DFT results

PBE0 predicts that Li2ZnTiH8 (space group P-1, no. 2) (+3% [001] uniaxial strain, lateral dimensions fixed) has a theoretical E_gap of 3.15 eV. PBE+D3(BJ) gives InGa3Te4 (space group P3m1) (+4.5% biaxial strain in the (0001) plane) an E(ε) − E(0) of 26.52 meV/atom and a mean in-plane stress (negative in compression) of 2.858 GPa. PET-MAD-S 1.6 (machine-learned potential) predicts that In3Al3P3Sb2As (space group Amm2) has a G_Hill of 31.58 GPa, a VRH-averaged elastic modulus E of 80.44 GPa, a highest Γ-point phonon frequency of the simulation cell of 412.3 cm-1, a ΔE vs. Pmm2 order of -7.194 meV/atom, a νH of 0.274 and an empirical Vickers hardness estimate of 4.768 GPa. DFT-PBE gives WTeS6 (space group R-3, no. 148) an average volume per atom of 21.8 Å³/atom. PET-OMat-S (machine-learned potential) predicts that Si7Ge4Sn3 (space group Cm, no. 8) ((010) biaxial strain, ε = +1.2%) has an E(ε) − E(0) of 2.896 meV/atom and a mean in-plane stress (negative in compression) of 1.584 GPa. DFT-PBEsol predicts that Cs2PtH6 (space group Fm-3m) has a bulk modulus K of 14 GPa. MACE-MPA-0 (machine-learned potential) predicts that Fe (space group Im-3m, no. 229) has an average volume per atom of 11.9 Å³/atom. Experimentally, it has a volume of 11.64 Å³/atom (10 K, diffraction). RPBE gives HgBa2CdO4 (space group P4/mmm) (on the lattice of HgBa2CuO4) an electronic density of states near the Fermi level (within about 0.2 eV) of 0.352 states/eV per atom.